1. Si2GeO6 in C2, +0.8% biaxial strain parallel to (010): MACE-MPA-0 (machine-learned potential) lowest zone-center optical phonon frequency (negative if imaginary) 110.8 cm^-1
2. Ga2BAs3 in P3m1, +3.6% biaxial strain parallel to (10-10): PBE c 9.907 Å, mass density 4.788 g/cm3, average nearest-neighbor distance 2.307 Å, distance from arsenic to the closest atom in its first coordination shell 2.121 Å, maximum first-shell As–neighbour separation r_max 2.574 Å, strain perpendicular to the (10-10) plane -1.921 %
3. HfZrTiSiO8 in I-4m2, -0.8% biaxial strain in the (001) plane: CHGNet 0.3.0 (machine-learned potential) average volume per atom 11.7 Å3/atom
4. Sr2TiSnO6 in P4/mmm: PBE theoretical VBM–CBM gap 1.92 eV
5. ZrW2MoN4 in P2/m, -2% biaxial strain parallel to (001): PBEsol average volume per atom 10.0 Å3/atom
6. 1T-HfSe2 in P-3m1, +3% biaxial strain in the (0001) plane: r2SCAN+rVV10 average volume per atom 26.3 Å3/atom
7. WGeSi in Amm2, +2% uniaxial strain along [010]: PBE theoretical VBM–CBM gap 0.00 eV
8. LiCdBi in F-43m: vdW-DF-cx (remark: doubtful: the differences between the cells may be largely numerical noise or rounding) K_0 36 GPa
9. B2NP in R3m: PBE mass density 3.118 g/cm3, average nearest-neighbor distance 1.694 Å, lattice parameter a 2.914 Å, c 14.47 Å, average distance from the P site to its 4 nearest neighbors 1.882 Å
10. HgBr2 in P42/nmc, -2% biaxial strain in the (001) plane: GW (G0W0 from PBE) theoretical VBM–CBM gap 2.44 eV; vs experimental value: unstrained HgBr2 (Cmc21): band gap 3.3 eV
11. Ga7P5As2 in R3m, +3% biaxial strain in the (10-10) plane: revPBE+D3 strain-induced change in total energy 18.58 meV atom⁻¹, direction-averaged in-plane stress σ_ip (positive for tension) 4.355 GPa
12. LaPbAlTiO6 in P42/mmc, -3% biaxial strain in the (001) plane: r2SCAN hole effective mass m_h* harmonically averaged over directions 0.702 m_0, strain-induced change in total energy 26.00 meV atom⁻¹, direction-averaged in-plane stress σ_ip (positive for tension) -12.48 GPa
13. TaMoS3Se in P3m1, under biaxial strain of +1.6% in the (0001) plane, other dimensions fixed: LDA electronic density of states near the Fermi level (within about 0.2 eV) 0.425 states/eV per atom
14. Cd6S5Te in P3m1, -2.25% biaxial strain in the (0001) plane: PBEsol strain-induced change in total energy 8.559 meV atom⁻¹, direction-averaged in-plane stress σ_ip (positive for tension) -2.171 GPa
15. C14 Laves phase YbMg2: PBEsol (remark: doubtful: the k-mesh, or the interpolation on it, may be too coarse) lattice parameter a 6.204 Å, c 9.807 Å; vs experimental value: a = 6.234, c = 10.1 Å (diffraction)
16. WSeTe in P63mc, under uniaxial strain of +1% in the [11-20] direction: LDA (remark: doubtful) electron effective mass m* 0.43 m_0
17. Nb2O5 in Pbam, under uniaxial strain of -0.5% in the [010] direction: PBEsol strain-induced change in total energy 0.030 meV atom⁻¹, σ_uniaxial (tensile > 0) -0.123 GPa
18. TaTiC2 in P4/mmm: PBEsol lattice parameter a 3.101 Å, c 4.360 Å, mass density 10.01 g/cm3, average nearest-neighbor distance 2.180 Å, distance from titanium to the closest atom in its first coordination shell 2.180 Å, maximum first-shell Ti–neighbour separation r_max 2.193 Å
19. RuCoSi4 in P4/mmm: PBEsol electronic density of states near the Fermi level (within about 0.2 eV) 0.417 states/eV per atom
20. ScCoPd in Imma: PBE mass density 7.443 g/cm3, average nearest-neighbor distance 2.624 Å, lattice parameter a 4.845 Å, length of lattice vector b 5.293 Å, c 7.319 Å, average distance from the Co site to its 6 nearest neighbors 2.516 Å
21. fcc Co, under uniaxial strain of -1.5% in the [110] direction: LDA electronic density of states near the Fermi level (within about 0.2 eV) 1.169 states/eV per atom, average Fermi velocity 3.646 10⁵ m/s, DOS spin polarization near E_F -64.51 %, largest atomic spin magnetic moment 1.603 Bohr magnetons, strain-induced change in total energy 2.978 meV atom⁻¹, σ_uniaxial (tensile > 0) -5.659 GPa; vs experimental value: Co (cubic close-packed (fcc), nanocrystalline, Fm-3m): ordered moment 1.8 μB (film, 21.6 nm, for Co, 300 K, SQUID magnetometry)
22. Sc2TaNbO8 in I-4, -2% biaxial strain parallel to (001): r2SCAN+D3(BJ)-ATM hole effective mass m_h* harmonically averaged over directions 1.680 m_0
23. TiSnS3Se in P3m1, +1.6% biaxial strain parallel to (0001): PBE+D3(BJ) lowest zone-center optical phonon frequency (negative if imaginary) 31.58 cm^-1
24. WMo3S8 in Pmm2: rev-vdW-DF2 average volume per atom 17.9 Å3/atom